HfSnS₄ (P3m1, #156) | PBE+D3(BJ) | volume per atom 22.2 Å³ per atom
Pb2SeTe (R-3m) | TPSS | volume per atom 32.1 Å³ per atom
SnNCl (P3m1, #156), -1% uniaxial deformation along [1-100] | PBE+D3(BJ) | volume per atom 18.5 Å³ per atom
A15 Nb₃Sb, -1.6% uniaxial deformation along [001] | DFT-PBE | volume per atom 18.3 Å³ per atom [experiment: unstrained Nb3Sb (Pm-3n): volume = 18.24 Å³/atom (diffraction)]